DFT results

r2SCAN meta-GGA gives a (001)-oriented MoFe2B4 surface [Immm, orthorhombic] (slab thickness = 18.8 Å) a magnetization M of 0.37 μ_B/atom.

GGA-PBEsol predicts that the (10-10) surface of InAlO3 [P63/mmc] (8.5 Å film) has a γ_surf of 1.05 J/m^2.

GGA-PBEsol predicts that MnFeCo2 [Immm, orthorhombic] has a magnetization M of 2.18 μ_B/atom.

PBEsol0 predicts that a neutral missing ruthenium atom (v(Ru)) in marcasite-type RuAs2 [Pnnm, orthorhombic] (simulation box of 24 atoms) (remark: doubtful) has a calculated largest energy gap near the Fermi level of 0.806 eV. When undoped RuAs2 (Pnnm) is measured, the band gap is 0.69 eV (powder, temperature-dependent resistivity).